Computed values

trigonal Nb3Mn8Al (P3m1, trigonal)
functional: SevenNet-0 (machine-learned potential)
energy of formation: -0.2 eV/atom

(010) monoclinic GaAl2P3 surface (Cc, monoclinic), 5.8 Å thick layer
functional: PBE
electron affinity: 5.1 eV

(110) B1 SrTe surface, 11.9 Å thick layer
functional: RPBE
electron affinity: 2.4 eV
measured: SrTe (Fm-3m): electron affinity = 2.4 eV (temperature dependence of conductivity and thermionic emission)

Al2PAs (R3m), (11-20) surface, 5.9 Å film
functional: HSE06@PBE
electron affinity: 4.9 eV

WSiC2 (P63mc), neutral Si interstitial, 32-atom cell, from the pure elements
functional: PET-OMat-S (machine-learned potential)
defect formation energy: 1.2 eV

rhombohedral ZrTaB2 (R-3m, rhombohedral), neutral Zr antisite on the Ta site (ZrTa), 28-site supercell
functional: PBE
mean outward shift of the defect site's first shell of neighbours: 0.060 Å
largest shift of a host atom: 0.061 Å

AlIn3P4 (P-43m)
functional: PBEsol
bulk modulus: 72 GPa

orthorhombic FeCoSeTe (Pmm2, orthorhombic), 2D sheet, 4 layers thick
functional: rev-vdW-DF2
remark: doubtful
mean distance to the nearest neighbour: 2.334 Å
height between the outermost atoms: 20.00 Å
mean spacing of the layers: 5.678 Å

cubic MgGeFe4O8 (F-43m, cubic)
functional: PBEsol
lattice constant a: 8.398 Å

tetragonal ZrWTe8 (P422, tetragonal)
functional: MACE-MPA-0 (machine-learned potential)
volume: 30 Å³/atom

(010) orthorhombic AuCuSb surface (Pmm2, orthorhombic), 10.5 Å thick layer
functional: r2SCAN
density of states within about 0.2 eV of the Fermi level: 0.351 states/eV per atom

(11-20) hexagonal BaAgAs surface (P63/mmc, hexagonal), 4.5 Å thick layer
functional: r2SCAN
ionization energy: 3.4 eV

W2S3Se (P-3m1), Nb substituting for W (next to 3 S and 3 Se), 8.33% Nb
functional: LDA
remark: doubtful
net spin moment of the cell: 0.238 μB
largest spin moment on one atom: 0.046 μB

Al2TeSe (P3m1), I substituting for Te (site 1 of 2), 1 in 8
functional: r2SCAN
net spin moment of the cell: 1 μB
largest spin moment on one atom: 0.061 μB

tetragonal Ba2F2BrCl (P4mm, tetragonal), Se on the Cl site (SeCl), substitution level 1/4
functional: PBEsol
remark: doubtful
largest spin moment on one atom: 0.340 μB

tetragonal BiOI (P4/nmm, tetragonal), 2D sheet, 2 layers thick
functional: PBE+D3
electron affinity: 4.6 eV

tetragonal MnFePtNi (P4mm, tetragonal)
functional: MACE-MPA-0 (machine-learned potential)
bulk modulus: 178 GPa

(110) inverse Heusler Mn2CoAl surface, 8.0 Å thick layer
functional: PBEsol
remark: doubtful
surface energy: 3.0 J/m2

orthorhombic Cs3Rb3Cl3IBr2 (Cmm2, orthorhombic), neutral vacant Cl site (VCl) (next to 2 Br, 4 Cl, 4 Cs and 4 Rb), pure-element reservoirs, 36-atom supercell
functional: PBEsol
defect formation energy: 4.4 eV

TiH2, (111) surface slab, thickness of about 10 Å, with substitution of the outermost H by Br
functional: LDA
work function: 3.7 eV

monoclinic SnGeSiN4 (P21/m, monoclinic), Ga on the Sn site (GaSn), substitution level 1/4
functional: PET-OMat-S (machine-learned potential)
substitution energy: -0.6 eV

cubic ordered InSb0.75P0.25 (P-43m, cubic)
functional: LDA
energy of formation: -0.1 eV/atom

monoclinic TaWS2Te2 (Cm, monoclinic)
functional: vdW-DF-cx
calculated band gap: 0.0 eV

orthorhombic K2PO3F (Pnma, orthorhombic)
functional: LDA
remark: doubtful: it includes the strain energy of another functional's geometry
energy of formation: -2.7 eV/atom